DFT results

the V$_{2}$IrC(11$\bar{2}$0) surface [R3m] (8.5 Å slab) was studied in HSE06, where its calculated band gap equals 0.00 eV. Within MACE-MPA-0 (machine-learned potential), Mo$_{3}$Cu [Pm$\bar{3}$n] is found to have a VRH Poisson's ratio of 0.349, a longitudinal wave velocity of the polycrystalline aggregate of 6.598 km/s, a polycrystalline shear wave velocity of 3.178 km/s and a Debye temperature Θ$_{D}$ from the average sound velocity of 429.9 K. Hf$_{6}$TiN$_{7}$ [I4/mmm] was studied in r²SCAN+D3(BJ)-ATM, where its density of electronic states g(E) within roughly 0.4 eV on either side of the Fermi level equals 0.324 states/eV per atom. YSc$_{4}$Al$_{2}$N$_{7}$ [C2/m] was studied in r2SCAN, where its lattice constant a equals 10.43 Å, its unit cell dimension b equals 3.138 Å and its length of lattice vector c equals 9.572 Å. A two-dimensional structure of ZrSnS$_{2}$Se$_{2}$ [C2/m] (layer count 2) was studied in r²SCAN+D3(BJ), where its cleaving energy equals 0.31 J m-2. Within r²SCAN-L, Nb substituting for W (next to 8 V and 6 W) in TaV2W3 [P4/mmm] (1 in 12) is found to have a density of electronic states g(E) within roughly 0.4 eV on either side of the Fermi level of 0.919 states/eV per atom. A (001)-oriented film of MoIr$_{2}$ (film thickness ca. 11 Å, {0001} surface in the underlying hexagonal setting) was studied in HSE06, where its density of electronic states g(E) within roughly 0.2 eV on either side of the Fermi level equals 0.688 states/eV per atom. Within N12, a neutral S monovacancy ($\mathrm{V_{S}}$) (next to 3 Hf) in HfSnS$_{2}$Te$_{2}$ [P3m1] (24-atom supercell, elemental reference states) (remark: doubtful: it includes the strain energy of another functional's geometry) is found to have a defect formation enthalpy ΔH$_{f}$ of 4.12 eV. the L12 Pt$_{3}$Al(311) surface (5.8 Å slab) was studied in HSE06 (remark: doubtful: it includes the strain energy of another functional's geometry), where its E$_{surf}$ equals 2.05 J m-2. A neutral Rh vacancy (14-fold site) in CrRh4Ga3 [R-3m] (32-atom cell) was studied in r²SCAN+rVV10, where its density of electronic states g(E) within roughly 0.4 eV on either side of the Fermi level equals 0.463 states/eV per atom, its spin polarisation of the electronic states near the Fermi level equals 45.52 %, its M$_{tot}$ per cell equals 14.29 Bohr magnetons and its largest local spin magnetic moment μ$_{spin}$ equals 3.402 Bohr magnetons. Within LDA, the Zr$_{3}$TiVN$_{5}$(010) surface [Imm2] (8.9 Å slab) (remark: not the ground state) is found to have a net spin moment of 0.17 μB/atom. Within r²SCAN-L, Rh$_{4}$Co [C2/m] is found to have a net spin moment of 0.47 μB/atom. Within mBEEF, Nb$_{2}$VAu$_{2}$ [I4/mmm] is found to have an average volume per atom of 16.4 Å³ per atom. Within optB88-vdW, the (110) surface of Ru4Rh5 [I4/mmm] (11.3 Å film) is found to have a density of electronic states g(E) within roughly 0.2 eV on either side of the Fermi level of 1.309 states/eV per atom. Within WC, LaY$_{5}$Sb$_{3}$As$_{3}$ [Cm] (remark: doubtful: it includes the strain energy of another functional's geometry) is found to have a ΔH$_{mix}$ relative to LaY$_{5}$Sb$_{6}$ (C2/m) and LaY$_{5}$As$_{6}$ (C2/m) of 27.98 meV/atom. Within OFR2, Nb substituting for W (site 1 of 3) in W3Rh5 [Amm2] (1 in 12) is found to have a density of electronic states g(E) within roughly 0.4 eV on either side of the Fermi level of 0.764 states/eV per atom. In experiments on U2BiN2 (I4/mmm), the volume is 19.37 Å³/atom (diffraction). U2BiN2 [I4/mmm] was studied in PET-OMat-S (machine-learned potential), where its average volume per atom equals 19.2 Å³ per atom. BiSbSe$_{2}$Te [R3m] was studied in PET-OMat-S+D3(BJ) (machine-learned potential), where its G$_{Hill}$ equals 17.83 GPa, its Hill Young's modulus E$_{H}$ equals 45.33 GPa, its elastic tensor component C$_{11}$ equals 65.98 GPa, its elastic tensor component C$_{12}$ equals 20.95 GPa, its elastic tensor component C$_{13}$ equals 23.84 GPa and its elastic tensor component C$_{33}$ equals 37.74 GPa. Within HSE06, B substituting for Ge ($\mathrm{B_{Ge}}$) (site 5 of 6) in GeS$_{2}$ [Pc] (1 out of 12) (remark: doubtful: it includes the strain energy of another functional's geometry) is found to have a ΔE$_{sub}$ of 1.29 eV. Within r²SCAN+rVV10, a neutral Ni interstitial in SrIrNiZn [R3m] (32-atom cell, from the pure elements) is found to have a defect formation enthalpy ΔH$_{f}$ of 1.39 eV. Within OFR2, a neutral N vacancy in Sr2NiAuN [P4/mmm] (30-atom cell, from the pure elements) (remark: doubtful: it includes the strain energy of another functional's geometry) is found to have a defect formation enthalpy ΔH$_{f}$ of 3.21 eV. Within PBEsol+SOC, Se substituting for Br ($\mathrm{Se_{Br}}$) in TlBr$_{2}$I [C2/m] (1 out of 16) (remark: doubtful: the moment doesn't fit the electron count, so bands are partly filled on this k-mesh) is found to have a M$_{tot}$ per cell of 0.594 Bohr magnetons, a largest local spin magnetic moment μ$_{spin}$ of 0.188 Bohr magnetons and a maximum magnitude of the site-projected orbital moment of 0.008 Bohr magnetons. the La$_{3}$NiSi$_{3}$(010) surface [Imm2] (8.7 Å slab) was studied in SevenNet-l3i5 (machine-learned potential), where its E$_{surf}$ equals 0.99 J m-2. Within BEEF-vdW, the TaWN$_{2}$(110) surface [Cmc2$_{1}$] (8.1 Å slab) (remark: doubtful: it includes the strain energy of another functional's geometry) is found to have an E$_{surf}$ of 2.15 J m-2.